tetragonal Al1 Ga1 N3 Y1 (space group I4mm, no. 107), at the lattice parameters of YScAlN₃ by optB88-vdW → calculated E_gap 0.41 eV
rhombohedral As1 Cd1 F1 Hg1 (space group R3m, no. 160) by PBE → crystallographic density Dx 6.295 g/cm3, mean nearest-neighbour (NN) spacing 2.418 Å, cell parameter a 4.486 Å, c-axis lattice parameter 18.48 Å, mean bond length between the F site and its 4 nearest neighbours 2.627 Å
monoclinic Ni6 Pt1 Ru1 Si8 (space group Pm, no. 6) by PBEsol → crystallographic density Dx 7.273 g/cm3, mean nearest-neighbour (NN) spacing 2.294 Å, cell parameter a 5.316 Å, cell parameter along the b axis 3.223 Å, c-axis lattice parameter 11.63 Å, lattice angle β of the conventional cell 90.10 °
alpha-cesium chloride, under 0.5 GPa pressure by PBEsol (remark: without LO-TO splitting) → highest optical phonon frequency at Γ 101 cm^-1; vs measured: CsCl (Pm-3m): highest zone-centre phonon 101 cm⁻¹ (film, far-infrared transmission)